{"compound": "TlAsF6", "space_group": "R-3", "method": "HSE06", "theoretical least direct gap [eV]": 6.18}
{"compound": "potassium thioantimonate", "space_group": "Fmm2, No. 42", "method": "r2SCAN+rVV10", "volume [Å³ per atom]": 28.2, "measured": "K3SbS4 (Cmc21): volume = 29.12 Å³/atom (diffraction)"}
{"compound": "NiSi4", "space_group": "P-3m1, No. 164", "system": "compare: mixture", "method": "PBEsol", "volume in PBEsol [Å³ per atom]": 17.02, "formation energy in PBEsol [eV per atom]": -0.124}
{"compound": "Ba2LaNbO6", "space_group": "C2/m, No. 12", "method": "HSE06", "theoretical band gap [eV]": 4.62}
{"compound": "beta-GaS", "space_group": "P63/mmc", "method": "a model fitted to full electron-phonon transport (PBEsol, on bands fitted to HSE06's)", "best power factor with electrons, as a mean over directions, by a model fitted to full matrix elements [μW/(cm K²)]": 18}
{"compound": "NbO(PO4)", "space_group": "Imm2", "method": "r2SCAN with independent particles and G0W0's gap, where absorption reaches 1 per μm", "remark": "by direct transitions alone, 0.20 eV above the indirect gap", "photon energy at which absorption reaches 1 per μm [eV]": 5.60}
{"compound": "TlPSe2S", "space_group": "P42/mnm, No. 136", "method": "r2SCAN+rVV10", "remark": "without LO-TO splitting", "top optical phonon [cm⁻¹]": 520}
{"compound": "La2Ni2Te", "space_group": "P-6m2, No. 187", "method": "r²SCAN", "net moment [μB per atom]": 0.00}
{"compound": "thallium(I) arsenate", "space_group": "P63, No. 173", "system": "start: r²SCAN", "method": "GW (G0W0@r2SCAN)", "theoretical band gap [eV]": 3.97}
{"compound": "Co2NiBe3", "space_group": "P-3m1", "method": "r²SCAN", "remark": "the magnetic order is undecided", "net moment [μB per atom]": 0.00}
{"compound": "LiTi2Zn2Al", "space_group": "P4/mmm", "method": "PBEsol", "bulk modulus [GPa]": 77, "shear modulus [GPa]": 52, "Young's modulus [GPa]": 127}
{"compound": "Lu2H5", "space_group": "R-3m", "method": "r2SCAN+rVV10, for the best-conducting or the mean polarisation", "photon energy at which transitions between bands give an ε2 of 1 for the best-conducting or the mean polarisation [eV]": 1.23, "energy of the lowest plasmon for the best-conducting or the mean polarisation [eV]": 1.13}
{"compound": "I-copper tungsten sulfide", "method": "HSE06", "theoretical least direct gap [eV]": 2.80}
{"compound": "Th3Mg2C", "space_group": "P4132, No. 213", "method": "PBEsol", "volume [Å³ per atom]": 24.1}
{"compound": "Li15Cu8Si8", "space_group": "R3m, No. 160", "method": "r²SCAN", "volume [Å³ per atom]": 12.2}
{"compound": "lanthanum copper oxyselenide", "space_group": "P4/nmm, No. 129", "method": "r²SCAN", "theoretical band gap [eV]": 1.84, "measured": "band gap = 2.82 eV (tetragonal, direct)"}